TPSSh run on Ca3Ga2P4 in C2/c finished: calculated band gap = 1.6 eV
PBEsol+D3(BJ) run on Zn4Cu2Mg(0001) slab in R-3m, No. 166, 6.2 Å film finished: calculated band gap = 0.0 eV
LDA run on Sc5YN6 in P2/m, No. 10 finished: calculated band gap = 0.0 eV
r2SCAN run on In3Pd2Sr2(001) slab in C2/m, No. 12, 20.9 Å film finished: calculated band gap = 0.0 eV
r2SCAN run on TlFr4Br5(110) slab in I4, No. 79, 16.0 Å film finished: calculated band gap = 4.3 eV
HSE06 run on VCu3S2Te2 in Cmm2, No. 35 finished: calculated band gap = 1.3 eV
LDA run on Co2TaTi(110) slab in P4/mmm, No. 123, 4.0 Å film finished: calculated band gap = 0.0 eV
HSE06 run on TaWMo2 in Immm, (010) surface, 11.2 Å film finished: calculated band gap = 0.0 eV
PBEsol run on FeMnB2 in Pmc2_1, No. 26 finished: calculated band gap = 0.0 eV
r2SCAN run on Pb2SSe(110) slab in I4_1/amd, No. 141, 4.2 Å film finished: calculated band gap = 1.9 eV; vs lab value: bulk PbS0.5Se0.5 (alloy, Fm-3m): band gap 0.33 eV (300 K)
HSE06 run on PtTa5(110) slab in C2/m, No. 12, 12.7 Å film finished: calculated band gap = 0.0 eV
HSE06 run on Y4RhNi in C2/c, (010) surface, 13.1 Å film finished: calculated band gap = 0.0 eV
HSE06 run on InWO4(010) slab in Cmmm, No. 65, 10.5 Å film finished: calculated band gap = 0.0 eV
r2SCAN run on GaIn2Te3(110) slab in I4/mmm, No. 139, 6.1 Å film finished: calculated band gap = 0.0 eV
HSE06 run on GaZnRhIr(110) slab in F-43m, No. 216, 4.2 Å film finished: calculated band gap = 0.0 eV
HSE12 run on PdHg in P213, (110) surface, 11.0 Å film finished: calculated band gap = 0.0 eV
HISS run on MnK2I5(100) slab in I4mm, No. 107, 4.2 Å film finished: calculated band gap = 1.0 eV
r2SCAN run on Ni2AgIn2 in P3m1, (11-20) surface, 8.6 Å film finished: calculated band gap = 0.0 eV
PBEsol run on Ruddlesden-Popper ZrBa2O4 in I4/mmm, No. 139 finished: calculated band gap = 3.0 eV
HSE06 run on WRu2Zn in P4/mmm finished: calculated band gap = 0.0 eV
SCAN run on MgAl2SeS3 in Cm finished: calculated band gap = 3.0 eV
HSE06 run on TiHf2O6(001) slab in P4_2/mnm, No. 136, 14.0 Å film finished: calculated band gap = 4.0 eV
HSE06 run on Mo3Ti(110) slab in Fm-3m, No. 225, 4.4 Å film finished: calculated band gap = 0.0 eV
HSE06 run on Zn2AgZr(110) slab in Fm-3m, No. 225, 11.3 Å film finished: calculated band gap = 0.0 eV
HSE06 run on Sn2Ni4Sr, slab cut parallel to the (101) plane, about 8 Å thick, with Cu for the outermost Ni finished: calculated band gap = 0.0 eV
HSE06 run on hexagonal YH3O3 in P63/m, (0001) surface, 8.7 Å film finished: calculated band gap = 5.4 eV
PBEsol run on Co3Cu2Al2 in R3m, (11-20) surface, 5.2 Å film finished: calculated band gap = 0.0 eV
r2SCAN run on RhFe2Zr3, slab cut parallel to the (110) plane, about 9 Å thick ({110} on the underlying cubic axes), with Ni for the outermost Fe finished: calculated band gap = 0.0 eV
TM run on AgAu2Pd6 in C2/m, No. 12 finished: calculated band gap = 0.0 eV
HSE06 run on Mo10Ta(110) slab in C2/m, No. 12, 12.4 Å film finished: calculated band gap = 0.0 eV
HSE06 run on Ca4N2BrI(11-20) slab in R-3m, No. 166, 5.6 Å film finished: calculated band gap = 1.3 eV
HSE06 run on zirconium germanate(010) slab in P2_1/c, No. 14, 9.3 Å film finished: calculated band gap = 4.6 eV